First-principles data

| compound | symmetry | case | method | remark | theoretical band gap [eV] | experiment |
|---|---|---|---|---|---|---|
| Cu2HgSnS4 | I-42m, #121 | -1% uniaxial strain parallel to [110] | HISS | - | 1.41 | unstrained Cu2HgSnS4 (I-42m): band gap = 0.9 eV (powder, diffuse reflectance) |
| PbHg2ZnS4 | Pmm2 | - | PBE0 | - | 2.05 | - |
| V3Pd6ZnCd2 | Cmmm, #65 | - | r2SCAN | - | 0.00 | - |
| NaScCdH6 | P-6 | - | DD-RSH-CAM | - | 3.66 | - |
| NbAg2Au2 | Cm, #8 | - | optB88-vdW | - | 0.00 | - |
| CdZn3S4 | Amm2, #38 | lattice fixed to that of MgZn3S4 | r2SCAN+D3(BJ) | - | 2.30 | Cd0.25Zn0.75S (alloy, P63mc): band gap = 3.2 eV (film, optical absorption) |
| Na2InBiI6 | R3, #146 | - | DD-PBE0 | - | 2.66 | - |
| Ga2Se2Te | C2/m | - | HSE06 | - | 0.00 | - |
| In2Al2P3As | P-4m2, #115 | - | r2SCAN | - | 1.55 | - |
| MgSnZn2Te4 | C2/m | - | HSE06 | - | 0.00 | - |
| GaAl2P3 | I-4m2, #119 | +2% (001) biaxial strain, out-of-plane dimension fixed | DD-r2SCANH | - | 2.38 | - |
| HfZrB4 | Pmmm | - | r2SCAN | - | 0.00 | - |
| MgCuO2 | Cmme, #67 | -1.5% uniaxial strain parallel to [010] | HSE06 | - | 0.00 | - |
| InGaPSb | Pm, #6 | - | PBEsol | - | 0.00 | - |
| BaIrSiO6 | P312, #149 | +2% uniaxial strain parallel to [11-20] | HSE06 | doubtful | 0.95 | - |
| CoSi | Pnma, #62 | (001) plane strained biaxially by +1.2% | HSE06 | - | 0.00 | - |
| Ti4S5Se3 | Pm, #6 | lattice fixed to that of Zr4S5Se3 | r2SCAN+rVV10 | doubtful: a control may not isolate what it is meant to, or may not be quite as described | 0.51 | - |
| InAl7N5P3 | Pm | - | r2SCAN+D3(BJ) | - | 0.58 | - |
| TiGeO4 | Cmmm, #65 | -0.75% uniaxial strain parallel to [001] | rMS-RPBEl | - | 1.58 | - |
| tetragonal SiS2 | I-42d | -1.6% biaxial strain in the (001) plane | r2SCAN | - | 3.44 | - |
| Ca2RuIrGaSi | Pmm2 | +6.75% shear strain between [010] and [100] | PBEsol+DMFT | - | 0.00 | - |
| AgZn2AlSe4 | I-42m | - | optB86b-vdW | - | 1.00 | - |
| delafossite CuInO2 | - | uniaxial [11-20] strain of +1.5%, laterally clamped | HSE06 | - | 1.65 | - |
| 3R delafossite YCuO2 | - | - | HSE06 | - | 3.96 | YCuO2 (phase not stated): optical gap = 3.5 eV |